DFT results

[GGA-PBEsol] monoclinic GaN₆Sc₅ [C2/m], ε_biax = +1% in the (001) plane: harmonic mean of the directional hole effective masses = 0.408 m₀, E_strain = 3.147 meV per atom, mean biaxial stress (tension positive) = 4.713 GPa
[HLE17] GeH3Cl [Cmc21], +1% biaxial strain in the (001) plane (remark: doubtful): harmonic mean of the directional hole effective masses = 2.232 m₀
[CHGNet 0.3.0+D3(BJ) (machine-learned potential)] monoclinic N₂O₈SrTi [C2/c], ε_biax = -3.6% in the (100) plane: cell volume per atom = 11.0 A^3/atom
[GGA-PBEsol] tetragonal F₅SrY [P4/mmm], constrained to the SrLaF₅ lattice: calculated Eg^dir = 5.917 eV
[HSE06] tetragonal Ir₂P₂Sr [I4/mmm]: N(E) within ~0.2 eV of EF = 0.327 states/eV per atom
[HSE12s] rhombohedral TaTe₂ [R3m], at a pressure of 6 GPa: calculated VBM–CBM gap = 0.00 eV; vs lab value: TaTe2 (C2/m) at ambient pressure: band gap 0 eV (metallic, no gap)
[LDA] monoclinic Al₂Ba₃GaIr₃Sr₃ [Cm], ε = +1.6% along [010], all other strain components zero: N(E) within ~0.4 eV of EF = 0.841 states/eV per atom
[r2SCAN+D3(BJ)] hexagonal GaInS₃ [P6₃/mmc]: calculated VBM–CBM gap = 0.30 eV; vs lab value: GaInS3 (P61): band gap 2.73 eV (imaging spectroscopic ellipsometry)
[SOGGA] trigonal Cu₃Ni₆PdSn₂ [P-3m1] (remark: doubtful: it includes the strain energy of another functional's geometry): formation energy per atom = -0.12 eV per atom
[r²SCAN] tetragonal Al₂CoNb [I4/mmm], ferromagnetic (001) sheets with alternating magnetization: calculated VBM–CBM gap = 0.00 eV
[LDA] triclinic AlLi₇ [P-1]: Debye temperature from elastic constants = 492.1 K
[GGA-PBEsol] rhombohedral CoMn₃W₂ [R-3m]: cell volume per atom = 11.9 A^3/atom